Calculated properties

C10H10Ru in Pnma, under +1.5% shear between [100] and [001]
functional: r²SCAN50
computed bandgap: 8.44 eV

KNdSe2 in R-3m
functional: MACE-MPA-0 (machine-learned potential)
average volume per atom: 31.8 Å³/atom

TiMnSe8 in P422
functional: MACE-MPA-0 (machine-learned potential)
elastic tensor component C44: 10.61 GPa
polycrystalline Poisson's ratio ν (Hill average): 0.248
polycrystalline P-wave velocity: 3.054 km/s
v_t (polycrystal): 1.768 km/s
Debye characteristic temperature from elastic data: 205.1 K

InBPAs in Pmn2_1
functional: SCAN
hole effective mass m_h* harmonically averaged over directions: 0.211 m₀

catangasite (Ca3Ga3Si2TaO14)
functional: hybrid DFT (HSE06)
computed E_g^dir: 5.963 eV

Mn5Al6 in Immm
functional: DFT-PBEsol
total magnetic moment per atom: 0.99 μ_B/atom

MgLa3N in Pmmm
functional: DFT (r2SCAN)
average volume per atom: 28.2 Å³/atom

K2SrTa2O7 in I4/mmm, -3% strain along the [110] axis, no transverse cell relaxation
functional: hybrid DFT (HSE06)
computed E_g^dir: 4.147 eV
hole effective mass m_h* harmonically averaged over directions: 1.905 m₀
total energy per atom referenced to zero strain: 11.17 meV atom⁻¹
axial stress under uniaxial loading (tensile positive): -8.508 GPa

ScHfYTi5 in Amm2, on the lattice of ScHfZrTi5
functional: DFT (r2SCAN)
computed bandgap: 0.00 eV

SrAl2S4 in I422
functional: DFT (r2SCAN)
computed E_g^dir: 4.428 eV

CdHg2Te3 in F222
functional: hybrid DFT (HSE06)
computed bandgap: 0.00 eV

Na2LiWO3Cl3 in R3
functional: HLE16
computed bandgap: 3.28 eV

α-PbO2-type GeO2 in Pbcn, biaxial ε_∥ = -1%, (010) plane
functional: DFT (LDA)
computed bandgap: 1.82 eV
experiment: unstrained GeO2 (rutile, P42/mnm): band gap 4.68 eV (10 K, optical absorption)

NbF4 in I4/mmm
functional: vdW-DF3-opt1
average volume per atom: 12.9 Å³/atom

LaPtGe2Si in I4mm
functional: r²SCAN+SOC
density of electronic states g(E) within roughly 0.2 eV on either side of the Fermi level: 0.254 states/eV per atom

Li2HfZr3N6 in Cm
functional: DSH
computed E_g^dir: 3.142 eV

TaWMo4RuIr in Pmm2
functional: DFT (r2SCAN)
density of electronic states g(E) within roughly 0.2 eV on either side of the Fermi level: 1.025 states/eV per atom

Ba2Ga2O5 in Ima2, same cell size and shape as Ba2In2O5
functional: SCAN
electron band mass: 0.20 m₀

CdS in P6_3mc
functional: DFT (LDA)
electron band mass: 0.10 m₀
experiment: CdS (phase not stated): electron mass 0.2 m_e (isotropic)

CaSn2S3 in P-3m1
functional: WC
hole effective mass m_h* harmonically averaged over directions: 0.178 m₀
Voigt–Reuss–Hill shear modulus: 34.45 GPa
E_VRH: 87.22 GPa
elastic tensor component C11: 103.3 GPa
elastic tensor component C12: 32.71 GPa

Li4HF3 in Pm-3m, -1.5% uniaxial strain along [111]
functional: hybrid DFT (HSE06)
average volume per atom: 8.0 Å³/atom

Pt2CuZn in Fm-3m
functional: DFT (LDA)
remark: doubtful: it includes the strain energy of another functional's geometry
energy relative to the I4/mmm phase: 3.56 meV atom⁻¹

Sn4CSi3 in Amm2
functional: MACE-MPA-0 (machine-learned potential)
min. optical phonon freq. at Γ (imag. as negative): 58.60 cm⁻¹

A15 Mo3Al in Pm-3n
functional: MACE-MPA-0 (machine-learned potential)
average volume per atom: 15.3 Å³/atom

Fe4IrCoSi2 in P-4m2
functional: DFT (r2SCAN)
bulk elastic modulus: 227 GPa

FeTe in P6_3/mmc
functional: WC
average volume per atom: 18.8 Å³/atom
experiment: volume 17.67 Å³/atom (diffraction)

Ge2Bi2S5 in P-3m1, -1.2% biaxial strain in the (0001) plane
functional: r²SCANh
computed bandgap: 1.13 eV

ZrS in P4/nmm
functional: PET-OMat-S (machine-learned potential)
elastic tensor component C11: 146.7 GPa
elastic tensor component C12: 118.7 GPa
elastic tensor component C13: 58.63 GPa
elastic tensor component C33: 135.6 GPa
elastic tensor component C44: -12.37 GPa

alpha-PbO2-type SnO2 in Pbcn, biaxial ε_∥ = -4.5%, (100) plane
functional: WC
computed bandgap: 1.41 eV
experiment: SnO2 (Pbcn): band gap 3.74 eV (film, optical transmission)

MoO2 in Pbcn
functional: WC
density of electronic states g(E) within roughly 0.4 eV on either side of the Fermi level: 0.400 states/eV per atom

Zr3Pt2NiGe3 in P3m1, biaxial ε_∥ = +0.5%, (11-20) plane
functional: DFT (r2SCAN)
remark: doubtful
electron band mass: 1.15 m₀

Cs4Pb2Cl4IBr3 in Amm2
functional: rSCAN
electron band mass: 0.34 m₀